Calculated properties

crystal; space group; method; remark; highest zone-center phonon [cm⁻¹]; experimental value
In2Te3; Cm; r2SCAN+rVV10; "has imaginary modes; without LO-TO splitting"; 188; -
BaMn3(PO4)3; No. 74; r2SCAN+U; without LO-TO splitting; 1117; -
NiPdV2O8; No. 164; r2SCAN+U; without LO-TO splitting; 1042; -
Cs2CdBr4; P21/c; r2SCAN+rVV10; "has imaginary modes; without LO-TO splitting"; 199; -
K2PdH4; No. 139; r2SCAN; without LO-TO splitting; 1876; -
quadruple perovskite SrCu3Ru4O12; -; r2SCAN; without LO-TO splitting; 590; -
orthorhombic CrVO4; Cmcm; r2SCAN+U; without LO-TO splitting; 944; highest zone-centre phonon = 930 cm⁻¹ (powder, Raman spectroscopy)
Ba2MgBiSb; No. 36; r2SCAN+rVV10; without LO-TO splitting; 224; -
LaAgMgTe3; No. 11; r2SCAN+rVV10; without LO-TO splitting; 207; -
CaNi2O4; No. 13; r2SCAN+U; without LO-TO splitting; 667; -
Bi2FeSnO6; No. 14; r2SCAN+U; without LO-TO splitting; 595; -
Ni2Ge3O8; C2/m; r2SCAN+U; without LO-TO splitting; 768; -